Simulation summary

PET-MAD-S 1.6 (machine-learned potential) run on A15 Mo3Pt (Pm-3n, no. 223) finished: mean atomic volume = 15.5 A^3/atom [experimental value: volume = 15.50 Å³/atom (diffraction)]
vdW-DF3-opt1 run on monoclinic In4TeSe2S (Cm, no. 8) (remark: doubtful: it includes the strain energy of another functional's geometry) finished: formation energy from the elements = -0.45 eV/atom
r2SCAN run on orthorhombic Ba4Pt2ZnCuSb4 (Imm2, no. 44), -1% axial strain in the [001] direction finished: mean atomic volume = 30.0 A^3/atom
r²SCAN+D3(BJ) run on orthorhombic Mg2ZnO3 (Immm, no. 71) (remark: without LO-TO splitting) finished: ω_max(Γ) = 514 cm^-1